compound & symmetry & system & method & volume [Å³/atom] & experiment \\
\hline
Al$_{2}$YLaO$_{6}$ & P4/mmm & - & MACE-MPA-0+D3(BJ) (machine-learned potential) & 10.5 & - \\
Nb2SeS & P-6m2 & - & r²SCAN+D3(BJ)-ATM & 16.5 & - \\
Ge$_{3}$C & P6$_{3}$mc & - & DFT-PBEsol & 17.1 & - \\
AlRuLa$_{2}$O$_{6}$ & P4/mmm & - & DFT-r2SCAN & 11.7 & - \\
BaSrTi2O6 & Fm-3m & -1.6% uniaxial strain along [001] & rigid-ion Morse (force field) & 12.4 & - \\
olivine CdLiPO$_{4}$ & - & [100] axis strained uniaxially by -1.5% & PET-OMAD-S (machine-learned potential) & 11.5 & unstrained CdLiPO4 (Pna21): volume 11.54 Å³/atom (diffraction) \\
ordered MgTe$_{0.25}$Se$_{0.75}$ & R3m & -3% (0001) biaxial strain & DFT-PBE & 27.6 & - \\
In$_{4}$PAs$_{2}$Sb & Amm2 & - & GFN1-xTB (tight binding) & 28.8 & - \\